| compound | symmetry | system | measured | theory | calculated min. direct gap [eV] |
|---|---|---|---|---|---|
| LaLuO3 | #156 | under uniaxial strain of -1.6% in the [0001] direction | unstrained LaLuO3 (perovskite, Pnma): optical gap = 5.6 eV | HSE06@PBE | 6.146 |
| SSeZn2 | #156 | - | - | HSE06@PBE | 2.584 |
| BrISr | #156 | - | BrISr (Pnma): optical gap = 5.7 eV (78 K) | HSE06@PBE | 5.036 |
| GaAl3B4N8 | Pmm2 | - | - | HSE06@PBE | 3.713 |
| BaO6SrZr2 | #123 | - | - | PBE0@PBE | 6.166 |
| Ga3InO6 | #8 | under uniaxial strain of -2% in the [100] direction | In0.5Ga1.5O3 (alloy, monoclinic beta-Ga2O3 type (dominant), C2/m): band gap = 4.55 eV (film) | HSE06@PBE | 3.372 |
| S5SeW3 | - | freestanding sheet, uniaxial Δa/a0 = +1.5%, with a the shortest lattice vector | - | HSE06@PBE | 2.244 |
| AsIZn2 | #160 | - | - | HSE06@PBE | 1.216 |